Computed values

We ran r2SCAN meta-GGA on Mg₆HfO₈ (space group No. 225) and found that its √⟨u²⟩ per Cartesian component for Mg at 298 K is 0.074 Å, its √⟨u²⟩ per Cartesian component for Hf at 298 K is 0.054 Å and its √⟨u²⟩ per Cartesian component for O at 298 K is 0.068 Å.

When K6MnSe4 (space group P63mc) is calculated with r2SCAN+rVV10, the cv at 298 K is 0.440 J/(g K).

We ran r2SCAN meta-GGA on Pa₆NpN₁₂ (space group No. 148) (at a temperature of 300 K) and found that its κL along a is 8.9 W/m·K, its lattice thermal conductivity along the b axis is 8.9 W/m·K and its lattice thermal conductivity κl in the c direction is 9.8 W/m·K.

When Rb2Tl2PdO6 (space group C2/m) (at 300 K) is calculated with r2SCAN meta-GGA, the a-axis lattice thermal conductivity of a single 100 nm grain is 2.6 W/m·K, the κL ∥ b (within one 100 nm grain) is 2.3 W/m·K and the lattice contribution to the thermal conductivity along c within one grain of size 100 nm is 1.4 W/m·K.

When OsSbSe (space group No. 14) is calculated with HSE06 + SOC, the intrinsic carrier concentration at 900 K is 2.6e+16 cm⁻³.

When ordered Mg₀.₅Zn₀.₅S (space group No. 156) is calculated with r2SCAN meta-GGA (remark: signs depend on the cell's orientation), the Pockels tensor component r22 is 1.42 pm/V, the Pockels tensor component r13 is -0.37 pm/V, the Pockels tensor component r51 is -0.25 pm/V and the Pockels tensor component r33 is 0.15 pm/V.

We ran r2SCAN + SOC on CaRhF₅ (space group No. 15) (remark: The undoped crystal's own electrons and holes change the coefficient by 10 μV/K or more up to 10¹⁹ per cm³ at 900 K, and the second set's often at heavier doping and lower temperature too. Those values, of which some even have their sign reversed, hang on the gap, and on giving electrons and holes the same relaxation time. r2SCAN usually makes a gap too narrow. HSE06 gives these bands a gap of 3.11 eV; The holes are so heavy that they may hop rather than move in bands, which the calculation assumes) and found that its undoped Seebeck coefficient at 600 K in the density-of-states scattering model is -1091 μV/K and its undoped Seebeck coefficient at 900 K in the density-of-states scattering model is -810 μV/K.

When electrons in orthorhombic Ru₂Si₃ is calculated with r2SCAN + SOC (remark: The undoped crystal's own electrons and holes change the coefficient by 10 μV/K or more up to 10¹⁸ per cm³ at 600 K and up to 10¹⁹ at 900 K, and the second set's often at heavier doping and lower temperature too. Those values, of which some even have their sign reversed, hang on the gap, and on giving electrons and holes the same relaxation time. HSE06 gives these bands a gap of 1.08 eV), the Seebeck coefficient S at T = 900 K and doping concentration 1e+18 cm⁻³ is 65 μV/K, the Seebeck coefficient S at T = 900 K and doping concentration 1e+19 cm⁻³ is -423 μV/K, the Seebeck coefficient S at T = 900 K and doping concentration 1e+20 cm⁻³ is -300 μV/K and the Seebeck coefficient S at T = 900 K and doping concentration 1e+21 cm⁻³ is -117 μV/K.

We ran r2SCAN + SOC on electrons in Sr₃(BO₃)P (space group No. 194) and found that its peak thermoelectric power factor per relaxation time at 300 K is 14 ×10¹⁰ W/(m K² s), its peak thermoelectric power factor per relaxation time at 600 K is 38 ×10¹⁰ W/(m K² s) and its peak thermoelectric power factor per relaxation time at 900 K is 52 ×10¹⁰ W/(m K² s).

We ran HSE06 + SOC on AgCuZrTe3 (space group C2/m) and found that its intrinsic conductivity per relaxation time σ/τ at 300 K along the least conductive axis is 2.8e-05 ×10¹⁸ per Ω m s, its intrinsic conductivity per relaxation time σ/τ at 600 K along the least conductive axis is 0.013 ×10¹⁸ per Ω m s and its intrinsic conductivity per relaxation time σ/τ at 900 K along the least conductive axis is 0.13 ×10¹⁸ per Ω m s.

When L12 Mg3In (space group Pm-3m) is calculated with r2SCAN meta-GGA, the Drude plasma frequency is 7.8 eV, the rms Fermi velocity √⟨v_F²⟩ is 1.17 ×10⁶ m/s, the DOS at EF summed over both spin channels is 0.38 per eV per atom, the Eliashberg coupling constant λ is 0.37, the transport EPC parameter is 0.33 and the λtr-weighted median phonon energy is 10 meV.

When electrons in P-AuBr is calculated with r2SCAN + SOC, the Seebeck coefficient S at T = 900 K and doping concentration 1e+18 cm⁻³ is -704 μV/K, the Seebeck coefficient S at T = 900 K and doping concentration 1e+19 cm⁻³ is -507 μV/K, the Seebeck coefficient S at T = 900 K and doping concentration 1e+20 cm⁻³ is -319 μV/K and the Seebeck coefficient S at T = 900 K and doping concentration 1e+21 cm⁻³ is -161 μV/K.

We ran r2SCAN+rVV10 and r2SCAN on CaSb₂S₄ (space group No. 5) and found that its elastic constant C11 is 55.3 GPa, its elastic constant C12 is 8.7 GPa, its elastic constant C13 is 27.8 GPa, its elastic constant C22 is 49.0 GPa, its elastic constant C23 is 16.2 GPa and its elastic constant C33 is 66.1 GPa.

When Co₂PtS₄ (space group No. 227) (at a temperature of 600 K) is calculated with r2SCAN meta-GGA, the cutoff frequency for 50% of the phonon heat transport is 54 cm-1 and the cutoff frequency for 90% of the phonon heat transport is 195 cm-1.

We ran r2SCAN+U on FrNiCoF₆ (space group No. 74) and found that its average on-site force constant of Fr is 25 N/m, its average on-site force constant of Ni is 241 N/m, its average on-site force constant of Co is 353 N/m and its average on-site force constant of F is 113 N/m.

We ran r2SCAN + SOC on electrons in CdZn4Te4S (space group Imm2) and found that its (S²σ/τ)_max at T = 600 K subject to abs(S) ≥ 100 μV/K is 3.7 ×10¹⁰ W/(m K² s) and its (S²σ/τ)_max at T = 900 K subject to abs(S) ≥ 100 μV/K is 7.9 ×10¹⁰ W/(m K² s).

When CrHfTiO₆ (space group No. 102) is calculated with r2SCAN+U (remark: has imaginary modes; without LO-TO splitting), the highest Γ-point phonon frequency is 810 cm-1.

When LiBaPO₄ (space group No. 159) (at a temperature of 300 K) is calculated with r2SCAN meta-GGA, the a-axis lattice thermal conductivity of a single 100 nm grain is 0.75 W/m·K, the κL ∥ b (within one 100 nm grain) is 0.75 W/m·K and the lattice contribution to the thermal conductivity along c within one grain of size 100 nm is 1.1 W/m·K.

We ran r2SCAN + SOC on holes in ZnInAlTeSe₃ (space group No. 1) and found that its peak thermoelectric power factor per relaxation time at 300 K is 10 ×10¹⁰ W/(m K² s), its peak thermoelectric power factor per relaxation time at 600 K is 30 ×10¹⁰ W/(m K² s) and its peak thermoelectric power factor per relaxation time at 900 K is 47 ×10¹⁰ W/(m K² s).

When holes in ordered ZnTe₀.₂Se₀.₈ (space group No. 119) is calculated with HSE06 + SOC, the (S²σ/τ)_max at T = 300 K subject to abs(S) ≥ 100 μV/K is 3.8 ×10¹⁰ W/(m K² s).

When electrons in KLi₆TaO₆ (space group No. 166) is calculated with HSE06 + SOC, the Seebeck coefficient S at T = 300 K and doping concentration 1e+18 cm⁻³ is -716 μV/K, the Seebeck coefficient S at T = 300 K and doping concentration 1e+19 cm⁻³ is -518 μV/K, the Seebeck coefficient S at T = 300 K and doping concentration 1e+20 cm⁻³ is -322 μV/K and the Seebeck coefficient S at T = 300 K and doping concentration 1e+21 cm⁻³ is -138 μV/K.

When LiSrPO₄ (space group No. 169) (at a temperature of 600 K) is calculated with r2SCAN meta-GGA, the 3rd-order/2nd-order force ratio in percent for thermal displacements with classical statistics is 21, the percentage contribution of four-phonon processes to the scattering of heat-carrying phonons is 20 and the percentage contribution of tunneling to thermal conductivity is 51.

When C40 TiSi₂ (space group No. 180) is calculated with r2SCAN meta-GGA, the plasma frequency along the a axis is 5.3 eV and the c-axis plasma frequency is 4.4 eV. Experimentally, TiSi2 (Fddd) has a plasma energy of 4.2 eV (optical) and a plasma energy of 4.2 eV (Drude fit to optical constants).

When Lu₅Ru₂O₁₂ (space group No. 12) is calculated with r2SCAN meta-GGA, the root-mean-square displacement of lutetium atoms along a at 298 K is 0.059 Å, the root mean square displacement (RMSD) of Lu along the crystallographic b axis at 298 K is 0.064 Å, the rms displacement of Lu along c at 298 K is 0.061 Å, the root-mean-square displacement of ruthenium atoms along a at 298 K is 0.051 Å, the root mean square displacement (RMSD) of Ru along the crystallographic b axis at 298 K is 0.051 Å and the rms displacement of Ru along c at 298 K is 0.056 Å.